## trigonal GaSF (P3m1), external pressure of 0.5 GPa
HSE06+D3 results
theoretical min. direct gap: 4.612 eV
reciprocal of the direction-averaged inverse hole effective mass: 0.557 m0

## triclinic Sb₄Ta₂O₁₁ (P1̄), -1.5% (001) biaxial strain
r²SCANh results
theoretical energy gap: 3.61 eV

## MgZnO2 (C2/m), +3% biaxial strain in the (001) plane, other dimensions held
DFT-PBEsol results
reciprocal of the direction-averaged inverse hole effective mass: 1.032 m0
strain energy per atom: 20.03 meV per atom
half-trace of the in-plane stress tensor (compression negative): 10.86 GPa

## orthorhombic LiGaSe₂ (Ibam)
HSE06+D3(BJ) results
theoretical energy gap: 2.61 eV
measured: LiGaSe2 (Pna21): band gap = 3.66 eV (at 80 K, from the optical absorption edge, on a single crystal)

## HfCuIr2Co2Al2 (P-4m2), +3% biaxial strain in the (001) plane, other dimensions held
DFT (r2SCAN) results
DOS within ~0.2 eV of EF: 0.353 states/eV per atom
half-trace of the in-plane stress tensor (compression negative): 12.30 GPa

## monoclinic La₂Pd₂Au₃ (C2/m), -1.5% (010) biaxial strain
DFT-PBEsol results
average volume per atom: 20.6 Å³ per atom

## tetragonal Mn₃AuN (P4̄m2)
DFT (r2SCAN) results
cell length a: 4.074 Å
c lattice constant: 3.965 Å
crystallographic density Dx: 9.480 g/cc
average nearest-neighbour interatomic distance: 2.169 Å
shortest Au–X distance (X in the first shell): 2.802 Å
longest Au bond length in the first coordination shell: 2.884 Å

## tetragonal Y₃Os₂Au (P4/mmm)
PET-OMat-S (machine-learned potential) results
lowest optical-branch frequency at the BZ center (negative for an imaginary mode): 54.33 cm⁻¹

## MnPdSeS3 (Cm), +0.8% uniaxial strain along [010]
SCAN+rVV10 results
maximum site-projected spin moment: 3.126 Bohr magnetons
strain energy per atom: 0.406 meV per atom
stress along the uniaxial loading direction (positive for tension): 0.910 GPa

## NaSrTiBiO6 (F-43m)
rMS-RPBEl results
E_form: -1.92 eV/atom

## cubic NiPtPdCu (F4̄3m)
PET-OMat-S (machine-learned potential) results
E_form: -0.05 eV/atom

## monoclinic Pb₃CdSeTe₃ (Cm)
WC results
remark: doubtful: it includes the strain energy of another functional's geometry
E_form: -0.36 eV/atom